With r2SCAN, we obtain for the (11-20) surface of FePt3Ni3 (R3m) (6.6 Å film) a DOS near E_F (about ±0.2 eV) of 0.850 states/eV per atom, a spin polarization around the Fermi energy of -47.13 % and a largest single-site spin moment (m_max) of 3.329 Bohr magnetons.

With HSE12, we obtain for the Zr4RhGa(100) surface (I422) (6.6 Å film) an electron work function of 3.3 eV.

Calculations on a free-standing 2D crystal of HfZrS3Se (C2/m) (3 layers) with HSE06+D3 yield a cleavage energy of 0.3 J m-2.

With r2SCAN, we obtain for the Co2Pt2Cu3(100) surface (C2/m) (10.2 Å film) a DOS near E_F (about ±0.2 eV) of 0.657 states/eV per atom, a spin polarization around the Fermi energy of -49.19 % and a largest single-site spin moment (m_max) of 2.063 Bohr magnetons.

With r2SCAN, we obtain for the Cr2O3(010) surface (Immm) (3.9 Å film) (remark: not the ground state) a largest single-site spin moment (m_max) of 2.906 Bohr magnetons.

Calculations on the (100) surface of ZrTi4Ir (C2/m) (16.1 Å film) with LDA (remark: doubtful: it includes the strain energy of another functional's geometry) yield a specific surface energy of 2.5 J m-2.

Calculations on TbNi2Si2 (I4/mmm) with r2SCAN+SOC yield a DOS near E_F (about ±0.2 eV) of 0.643 states/eV per atom, a largest single-site spin moment (m_max) of 5.870 Bohr magnetons and a maximum absolute m_orb over all atomic sites of 0.397 Bohr magnetons.

With HISS, we obtain for a Ga atom occupying an Al lattice site (Ga_{Al}) in Pd3Al (P4/mbm) (1 in 8) a DOS near E_F (about ±0.4 eV) of 0.267 states/eV per atom.

Calculations on the Bi2CuO4(100) surface (I4/mmm) (9.8 Å film) with r2SCAN yield an electron work function of 4.7 eV. In the lab, Bi2CuO4 (P4/ncc) shows a work function of 5.79 eV (film, UPS secondary-electron cutoff).

Calculations on neutral H in an interstitial position (H_{i}) in TiIrGe (Pnma) (24-atom cell) with HISS yield a DOS near E_F (about ±0.4 eV) of 0.460 states/eV per atom.

With r2SCAN, we obtain for CdHgZn6Te8 (Cm) a volume of 30 Å3/atom.

With PET-MAD-S 1.6 (machine-learned potential), we obtain for Na8Mo2N4SO3 (P1) a G_VRH of 18.94 GPa, a Young's modulus E in the Hill approximation of 49.23 GPa, a highest Gamma-point phonon wavenumber of the calculated cell of 915.4 cm^-1, a VRH Poisson's ratio of 0.299, an aggregate compressional wave velocity V_P of 4.758 km/s and a transverse wave speed c_T in a polycrystalline solid of 2.546 km/s.

With PET-OMAD-S (machine-learned potential), we obtain for a neutral vacancy on the S sublattice (V_{S}) (site 2 of 4) in Nb6InS8 (P3) (30-atom cell, from the pure elements) an E_form of 3.5 eV.

With PET-OMat-S (machine-learned potential), we obtain for Ti4Co4Cu4Ga2AlIn (I-42m) a transverse wave speed c_T in a polycrystalline solid of 2.397 km/s and a Debye temperature from elastic constants of 338.9 K.

With PET-OMat-S+D3(BJ) (machine-learned potential), we obtain for a neutral vacancy on the Cl sublattice (V_{Cl}) in a sheet of ZrBrCl (36-atom cell, from the pure elements) an E_form of 4.3 eV.

Calculations on the (110) surface of PdNiCu (I4mm) (5.6 Å film) with HSE06 (remark: doubtful: the cells may be in different spin or electronic states, so their differences needn't come from the stated change) yield a DOS near E_F (about ±0.2 eV) of 0.232 states/eV per atom, a spin polarization around the Fermi energy of -10.37 % and a largest single-site spin moment (m_max) of 1.035 Bohr magnetons.

With r2SCAN, we obtain for the K2CdSnS4(100) surface (I-4) (7.2 Å film) an electron affinity χ of 3.7 eV.

Calculations on the K2MgCoH6(11-20) surface (P-3m1) (5.7 Å film) with HSE06 yield an electron work function of 2.6 eV.

With SevenNet-l3i5 (machine-learned potential), we obtain for the CuGeO3(010) surface (P21/c) (6.8 Å film) a specific surface energy of 0.7 J m-2.

With PBEsol, we obtain for CsRbMn2Br6 (P-6m2) (remark: not the ground state) a net spin moment of 1.0 μB/atom.

With MS-PBEl, we obtain for the ScNb2O6(010) surface (P21/c) (9.5 Å film) an electron affinity χ of 3.9 eV.

With HSE06, we obtain for a (11-20)-oriented film of La3ZnN (about 11 Å thick (on the ordered crystal's own axes)) a DOS near E_F (about ±0.2 eV) of 0.648 states/eV per atom.

With optPBE-vdW, we obtain for the Ag2AlBO4(100) surface (I-4) (9.6 Å film) an electron affinity χ of 4.6 eV.

Calculations on an Y atom occupying a Ti lattice site (Y_{Ti}) in Heusler TiCo2Al (1 in 8) with rev-vdW-DF2 yield a DOS near E_F (about ±0.4 eV) of 0.600 states/eV per atom, a spin polarization around the Fermi energy of 35.17 %, a cell spin magnetic moment of 6.809 Bohr magnetons and a largest single-site spin moment (m_max) of 0.522 Bohr magnetons.

With HISS, we obtain for the (100) surface of Ag2GeS2Te (Imm2) (6.2 Å film) (remark: doubtful: it includes the strain energy of another functional's geometry) a specific surface energy of 0.3 J m-2.

Calculations on L10 FeNi (P4/mmm) with EAM (force field) yield a volume of 11 Å3/atom. Experimentally, it has a volume of 11.49 Å³/atom (diffraction).

Calculations on YRhPt (Imma) with r2SCAN+SOC yield a DOS near E_F (about ±0.4 eV) of 0.698 states/eV per atom.

Calculations on a Cl atom occupying a Se lattice site (Cl_{Se}) (site 1 of 6) in MgCd2Se3 (P1) (1 in 12) with r2SCAN yield a theoretical largest eigenvalue gap in the neighborhood of the Fermi level of 1.405 eV and a theoretical occupied-unoccupied gap of 0.000 eV.

With r2SCAN+SOC, we obtain for an Ag atom occupying an Al lattice site (Ag_{Al}) in 211 MAX phase Nb2AlC (12.5% Ag) a DOS near E_F (about ±0.4 eV) of 0.393 states/eV per atom.

Calculations on an Al atom occupying a Sn lattice site (Al_{Sn}) in Sn2Ge3Si3 (Amm2) (1 in 8) with r2SCAN yield a ΔE_sub of 0.1 eV.

With PBEsol, we obtain for the Fe2GeO5(010) surface (Cmcm) (9.8 Å film) an electron work function of 5.9 eV.

With PBEsol, we obtain for a (100)-oriented film of YCu2Si2 (about 8 Å thick, with Ni for the outermost Cu) an electron work function of 4.3 eV.